Experimentally, unstrained MgSiP2 (I-42d) has a volume of 20.65 Å³/atom (diffraction). chalcopyrite magnesium silicon phosphide (-3% [110] uniaxial strain) was studied in PET-OMat-S (machine-learned potential), where its mean atomic volume equals 21.0 Å3/atom.
tetragonal Fe₅Co₃PtNi [P4mm] (under uniaxial strain of -1.5% in the [110] direction, other dimensions fixed) was studied in PBEsol, where its calculated energy band gap equals 0.00 eV.
orthorhombic Sc₄SnSe₃ [Cmmm] was studied in PBEsol, where its calculated energy band gap equals 0.00 eV.
Within r2SCAN, tetragonal BaLa₅S₈ [I-4] is found to have a mean atomic volume of 24.8 Å3/atom.
tetragonal Mn₂Cu₉Sb [P4/mmm] (at p = 4.5 GPa) was studied in LDA, where its net magnetic moment μ equals 0.65 Bohr magnetons per atom.
Within r2SCAN, tetragonal Ga₅Al₂Sb₇ [I-4m2] (-2.4% [001] uniaxial strain) is found to have a mean atomic volume of 28.8 Å3/atom.
Within PBEsol, rhombohedral NiCuO₆ [R-3] (constrained to the NiCuF₆ lattice) is found to have a calculated energy band gap of 0.00 eV.
Within HISS, Ag2ZnSi2 [C2/m] is found to have an electronic DOS in a window of about ±0.2 eV centered on the Fermi energy of 0.245 states/eV per atom.